Simulation summary

compound, space group, case, functional, remark, result, expt.
wurtzite ZnO, -, "Rh_Zn center, on 1 of 18 sublattice sites", mBJ, -, total magnetization of the cell 3 Bohr magnetons; maximum local spin moment 2.313 Bohr magnetons, -
Nb2Pt2Se3STe4, -, 2D sheet, GGA-PBEsol, -, heat of formation -0.43 eV atom⁻¹, -
L12 CrPt3, -, "Sn_Pt center, on 1 of 24 sublattice sites", GGA-PBEsol, -, density of electronic states g(E) within roughly 0.4 eV on either side of the Fermi level 0.969 states/eV per atom; spin polarisation in the vicinity of the Fermi level 67.03 %; maximum local spin moment 2.837 Bohr magnetons, -
AsSeCl, -, 2D sheet, LDA, doubtful, EA 4.48 eV, -
Cd4FeOSe4, "I-4, tetragonal", -, PBEsol+DMFT, -, largest persistent d-electron local moment in the paramagnet 3.419 Bohr magnetons; highest instantaneous on-site magnetic moment of the d electrons 3.480 Bohr magnetons, -
rhombohedral Mn5Al8, -, "Mo_Al center (next to 8 Al and 3 Mn), on 1 of 16 sublattice sites", HSE, -, density of electronic states g(E) within roughly 0.4 eV on either side of the Fermi level 0.386 states/eV per atom; spin polarisation in the vicinity of the Fermi level -24.76 %; total magnetization of the cell 36.27 Bohr magnetons; maximum local spin moment 4.030 Bohr magnetons, -
BiRhBr6, C2, "sheet, 3 layers", TM, doubtful, direction-averaged hole mass m_h (harmonic mean) 3.068 m_e, -
Ta2AlC MAX phase, -, "Au_Al center, on 1 of 8 sublattice sites", GGA-PBEsol, -, density of electronic states g(E) within roughly 0.4 eV on either side of the Fermi level 0.355 states/eV per atom, -
PuIn, P4/mmm, "(101) surface, 10.5 Å film", r²SCAN, -, density of electronic states g(E) within roughly 0.2 eV on either side of the Fermi level 1.219 states/eV per atom; spin polarisation in the vicinity of the Fermi level 77.40 %; maximum local spin moment 5.610 Bohr magnetons, -
Hf4SnAsN2, "P-6m2, hexagonal", "neutral V_N center, 32-atom cell, μ_i = μ_i(pure element)", r²SCAN, doubtful, defect formation energy 3.94 eV, -
LiBeAs(11-20) surface, "P6_3mc, hexagonal", film 9.6 angstroms in thickness, r²SCAN, -, valence band maximum below the vacuum level 4.14 eV, -
V4MoPt5(101) surface, "P4/mmm, tetragonal", film 10.6 angstroms in thickness, CHGNet 0.3.0 (machine-learned potential), -, surface energy σ 1.34 J/m², -
Lu5ScIrO12, P1, -, HSE, -, heat of formation -3.05 eV atom⁻¹, -
SnS(100) surface, "I4/m, tetragonal", film 16.6 angstroms in thickness, GGA-PBEsol, -, surface energy σ 0.10 J/m², -
UB2, P6/mmm, "(11-20) surface, 10.7 Å film", HSE, -, theoretical band gap E_g 0.00 eV, "bulk UB2 (P6/mmm): band gap 0 eV (a metal, no gap)"
Sc3Cu, Immm, "(010) surface, 9.5 Å film", r²SCAN+D3(BJ), -, E_vac − E_F 3.39 eV, -